Calculated properties

[DFT (r2SCAN)] 2H-BaMnO₃ (space group P6₃/mmc): largest spin moment on one atom = 2.810 μB [measured: ordered moment 1.31 μB (for Mn, 1.7 K, neutron powder diffraction)]
[PBE+U] SrB2CrO6 (space group P-1): largest spin moment on one atom = 2.190 μB
[hybrid DFT (HSE06)] Cs2MoLiF6 (space group Fm-3m): largest spin moment on one atom = 1.780 μB
[revPBE] NaLaVO4 (space group I4mm), spins ferromagnetic: largest spin moment on one atom = 0.741 μB
[DFT (r2SCAN)] Ca₃Cr₂LaO₈ (space group Amm2): largest spin moment on one atom = 2.560 μB
[PBE+U] EuIr₂P₂ (space group P3₂21): largest spin moment on one atom = 6.700 μB
[hybrid DFT (HSE06)] rock-salt GdN, under an applied pressure of 12 GPa: largest spin moment on one atom = 6.880 μB [measured: GdN (Fm-3m): ordered moment 7 μB (film, 79.4 nm, for Gd, SQUID saturation magnetisation)]
[DFT (PBE)] EuGe₂Ni₂ (space group I4/mmm), ε_[110] = -0.5%, uniaxial: largest spin moment on one atom = 6.451 μB, energy relative to the unstrained cell = 0.131 meV/atom, uniaxial stress, positive in tension = -0.453 GPa